Simulation summary

formula	symmetry	system	expt.	method	remark	theoretical minimum direct band gap [eV]
W2MoO9	P-3m1	+1.2% biaxial strain in the (0001) plane	-	DFT-LDA	doubtful: the gap is so narrow that the bands may be crossed or inverted	0.317
rock-salt CsI	-	+3% biaxial strain in the (001) plane, other dimensions held	CsI (B2 (CsCl type), Pm-3m): band gap = 6.4 eV (at zero pressure)	HSE06@PBE	-	4.777
O4 Si1 Zr1	C2, #5	-	-	HSE06@PBE	-	6.416
InGa3Te2Se2	P3m1	+1% biaxial strain in the (0001) plane	-	HSE06@PBE	-	0.535
HfZrSn4S12	-	sheet, +4% uniaxial strain along a shortest lattice vector	-	PBE0@PBE	-	2.860
Cd1 Hg1 Te4 Zn2	P-42m, #111	-	-	GGA-PBEsol	-	0.168
Li1 Na5 S6	Amm2, #38	-	-	HSE06@PBE	-	2.801
As1 Br1 Na1 Y1	R3m, #160	at 6 GPa	-	PBEsol0	-	3.184
elpasolite Cs2NaBiF6	-	at the lattice parameters of Cs2NaYF6	-	r2SCAN meta-GGA	-	5.721
Sn2SSe	Amm2	-1.5% biaxial strain in the (001) plane	-	rev-vdW-DF2	doubtful: the gap is so narrow that the bands may be crossed or inverted	0.783
Cu1 Na1 O1	I4/mmm, #139	-3.6% biaxial strain in the (001) plane, other dimensions held	-	GGA-PBE	-	1.522
Ba2 O6 Sc1 Ta1	Pmm2, #25	-2% biaxial strain in the (010) plane	unstrained Ba2 O6 Sc1 Ta1 (Fm-3m): band gap = 4.66 eV (powder, diffuse reflectance)	GGA-PBE	-	1.319